Calculations on dhcp aluminum(0001) surface (16.2-Å-thick slab) with DFT-PBE (remark: doubtful: it includes the strain energy of another functional's geometry) yield a γ_surf of 0.8 J/m^2. When Al (Fm-3m) is measured, the mean surface energy is 0.98 J/m² (crystal-vapor). With WC, we obtain for rhombohedral MgHgSeTe(11-20) surface in R3m, rhombohedral (6.7-Å-thick slab) (remark: doubtful: it includes the strain energy of another functional's geometry) a γ_surf of 0.3 J/m^2. With PET-MAD-S 1.6 (machine-learned potential), we obtain for trigonal SnGe(10-10) surface in P-3m1, trigonal (3.7 Å layer with hydrogen surface passivation) a γ (relative to bulk and molecular H2) of 0.365 J/m^2. Calculations on CrB-type zirconium monosilicide(001) surface (9.4-Å-thick slab) with DFT-PBEsol yield a calculated bandgap of 0.0 eV. Measurements on bulk ZrSi (B27, Pnma) find a band gap of 0 eV (metallic, no gap). With DFT-PBE, we obtain for monoclinic GaAl2N2As(100) surface in P2_1, monoclinic (10.3-Å-thick slab) an ionization potential of 5.4 eV. Calculations on Sc2MnS3 in Immm with PET-OMat-S (machine-learned potential) (remark: not the ground state) yield a ΔHf of -1.4 eV/atom. Calculations on a neutral O monovacancy (V_O) (6-fold site) in antiferrodistortive strontium titanate (supercell of 40 atoms) with DFT-PBEsol yield a calculated maximum gap around the Fermi energy of 2.246 eV and a calculated energy gap between occupied and unoccupied states of 0.000 eV. Experimentally, undoped SrTiO3 (perovskite, I4/mcm) has a band gap of 3.26 eV (single crystal, 3 K, optical absorption). With DFT-PBE, we obtain for a neutral Ba monovacancy (V_Ba) in cubic BYNO in Fm-3m, cubic (supercell of 30 atoms) an average outward displacement of the defect's nearest neighbors of 0.085 Å and a largest displacement of a host atom of 0.136 Å. With DFT-PBE, we obtain for a neutral Te monovacancy (V_Te) (next to 3 Bi) in a sheet of Bi3SbSe3Te3 (supercell of 20 atoms) (remark: doubtful) an ionization potential of 4.8 eV. With MACE-MPA-0 (machine-learned potential), we obtain for monoclinic GeSiO4(010) surface in P2_1/c, monoclinic (8.7-Å-thick slab) a γ_surf of 1.0 J/m^2. With SevenNet-0+D3(BJ) (machine-learned potential), we obtain for monoclinic Hf2ZrSnTi4O16 in C2, monoclinic (remark: doubtful: it relaxed to a cell whose proportions differ from the given one's by over 8%) a mean atomic volume of 11 A^3/atom. Calculations on rhombohedral silver indium telluride in R3m, rhombohedral with PET-OMAD-S (machine-learned potential) yield a C44 of 8.46 GPa, a Poisson's ratio νH in the Hill approximation of 0.378, an isotropic aggregate VP of 3.012 km/s, a transverse acoustic velocity vT in polycrystalline form of 1.333 km/s and a Debye temperature from elastic constants of 139.2 K. Experimentally, AgInTe2 (I-42d) has a longitudinal speed of sound of 3.12 km/s (at room temperature, by ultrasonic pulse-echo, on a polycrystal), a transverse speed of sound of 1.504 km/s (polycrystal, 295 K, ultrasonic pulse-echo) and a Debye temperature of 155.9 K (extrapolated to 0 K).